DFT results

When HfTi4N5 [Immm] (at 16 GPa) is calculated with DFT (PBE), the volume strain εV is -5.191 %.
We ran PBE0@PBE on rutile germanium oxide and found that its calculated lowest direct bandgap is 3.693 eV. Experiment gives it a band gap of 4.6 eV (rutile, single crystal, spectroscopic ellipsometry).
We ran DFT (PBEsol) on Ba2CoSe2O6Cl2 [Pnnm] (under uniaxial strain of -0.5% in the [010] direction) (remark: doubtful) and found that its average electron effective mass is 5.49 mₑ.
When matlockite-type BaFCl is calculated with HSE06@PBE, the calculated Eg is 6.87 eV.
When common salt is calculated with DFT (PBE), the calculated Eg is 4.98 eV. When NaCl (Fm-3m) is measured, the band gap is 8.8 eV (cubic).
We ran MACE-MPA-0 (machine-learned potential) on Pd3Al7 [Im-3m] and found that its B0 is 119 GPa.
When Mg2Mn2As [Fmm2] is calculated with DFT (PBE), the lattice parameter a is 6.852 Å, the cell length b is 8.442 Å and the c lattice constant is 6.226 Å.
We ran DFT (PBE) on GeZrN2 [P-6m2] and found that its atomic volume is 12.9 Å³ per atom.
We ran LAK on ordered Zr0.75Ti0.25N [R-3m] and found that its N(E) within ~0.2 eV of EF is 0.343 states/eV per atom.
When WMoS2Se2 [Cm] (+2.4% uniaxial strain along [001]) is calculated with DFT (PBE), the average electron effective mass is 0.64 mₑ.
When L12 Pt3Fe [Pm-3m] is calculated with SCAN (remark: not the ground state), the magnetization M is 1.16 Bohr magnetons per atom. Experiment gives Pt3Fe (disordered fcc, Fm-3m) a saturation moment per atom of 1 μB (disordered by cold working, low temperature).
When Na2H2NCl [Pm] is calculated with PET-OMat-S (machine-learned potential), the atomic volume is 14.0 Å³ per atom.
When YSc3InN5 [Cmcm] is calculated with DFT (PBE) (remark: doubtful: it includes the strain energy of another functional's geometry), the total energy with respect to the I4mm-ordered phase is 3.917 meV/atom.
We ran r2SCAN+rVV10 on Pb3Zr2TiO9 [Amm2] and found that its ΔEf is -2.70 eV atom⁻¹.
We ran DFT (PBEsol) on ordered Ge0.25Sn0.75O2 [Pmmm] and found that its ρ_calc is 7.340 g/cm^3, its ⟨dNN⟩ is 2.086 Å, its lattice parameter a is 3.717 Å, its cell length b is 5.012 Å, its c lattice constant is 6.762 Å and its Ge-site bond length averaged over the 8 nearest neighbours is 2.117 Å.
When Ti8Mo4CN3 [P-3m1] (at 8 gigapascals) is calculated with r2SCAN meta-GGA, the lattice parameter a is 2.887 Å, the c lattice constant is 28.11 Å, the ρ_calc is 6.717 g/cm^3, the ⟨dNN⟩ is 2.255 Å, the shortest center-to-vertex distance in the Mo coordination polyhedron is 2.835 Å and the longest Mo–neighbour distance in the first coordination sphere is 2.887 Å.
When Ba2PbWO6 [I4/m] is calculated with DFT (PBEsol), the ΔEf is -2.37 eV atom⁻¹.
When elemental selenium [P3121] is calculated with PBE+D3(BJ), the atomic volume is 24.4 Å³ per atom. In experiments on it, the volume is 26.10 Å³/atom (diffraction).
When SeO2 [Pmc21] (+2% biaxial strain in the (001) plane, other dimensions held) is calculated with PET-OMAD-S+D3(BJ) (machine-learned potential), the energy relative to the unstrained structure is 3.240 meV/atom and the mean biaxial stress (tension positive) is 1.802 GPa.
When ordered Ge1.5Si1.5N4 [Cc] (biaxial ε∥ = -1.2%, (001) plane) is calculated with PET-OMAD-S (machine-learned potential), the atomic volume is 11.2 Å³ per atom.
When Mn2AlAs3 [P-6m2] (at 6 gigapascals) is calculated with DFT (PBEsol) (remark: doubtful: the run may have ended in a false, metastable or unconverged electronic or spin state), the volume strain εV is -6.379 %.
We ran DFT (PBE) on AlB2-type TaB2 [P6/mmm] (+1.5% biaxial strain in the (0001) plane, other dimensions held) and found that its N(E) within ~0.2 eV of EF is 0.352 states/eV per atom, its average Fermi velocity is 8.276 10⁵ m/s, its energy relative to the unstrained structure is 8.424 meV/atom and its mean biaxial stress (tension positive) is 10.34 GPa.
We ran GW (G0W0 from PBE) on zinc monoselenide (+2% uniaxial deformation along [111], cell otherwise fixed) and found that its calculated lowest direct bandgap is 2.215 eV. Experiment gives ZnSe (F-43m) a band gap of 2.7 eV (p-type).
We ran GFN1-xTB (tight binding) on CaF2-type nickel disilicide (biaxial ε∥ = -1.5%, (001) plane) and found that its lowest zone-center optical phonon frequency (negative if imaginary) is 142.1 cm⁻¹.